Computed values

GGA-PBEsol gives MgHg2STe2 (Cm) a heat of formation of -0.4 eV/atom. LDA gives TaRu5Si4 (P4/mmm) a heat of formation of -0.6 eV/atom. GGA-PBEsol predicts that Pb2Ba (P-3m1) has a heat of formation of -0.5 eV/atom. BLYP gives Ge2Bi2Te5 (Cm) (remark: doubtful: it includes the strain energy of another functional's geometry) a heat of formation of 0.0 eV/atom. When Ge2Bi2Te5 (P-3m1) is measured, the formation enthalpy is -210 kJ/mol (powder, 298 K, EMF of concentration cells). r²SCAN gives Mn3MgSeSTe2 (Cm) a heat of formation of -0.9 eV/atom. PET-OMat-S (machine-learned potential) predicts that Zn2RuTi3 (I4/mmm) (I4/mmm configuration, 56% heteroatomic pairs) has a heat of formation of -0.3 eV/atom. r²SCAN predicts that ZnAg2SiSSe3 (Cc) has a heat of formation of -0.5 eV/atom. r²SCAN predicts that SnGaPt2Ca (P4/nmm) has a heat of formation of -0.8 eV/atom. r²SCAN gives Ir2Zr2La (I4/mmm) a heat of formation of -0.9 eV/atom. SCAN gives Bi5As4Se (Immm) (remark: doubtful: it includes the strain energy of another functional's geometry) a heat of formation of 0.0 eV/atom. LDA gives Sc2Au4Cd3 (P-3m1) (remark: doubtful: it includes the strain energy of another functional's geometry) a heat of formation of -0.5 eV/atom. vdW-DF-cx predicts that AlV3 (Cmcm) (remark: doubtful: it includes the strain energy of another functional's geometry) has a heat of formation of -0.1 eV/atom. GGA-PBEsol gives LaY3Ag2 (P4/mmm) a heat of formation of -0.2 eV/atom. r²SCAN gives Sn6Cu3Au2Co (P3m1) a heat of formation of 0.0 eV/atom. GGA-PBEsol predicts that GaBAs2 (P-4m2) has a heat of formation of 0.0 eV/atom. LDA predicts that C4Cl4S3 (P-1) (remark: doubtful: it includes the strain energy of another functional's geometry) has a heat of formation of 0.0 eV/atom.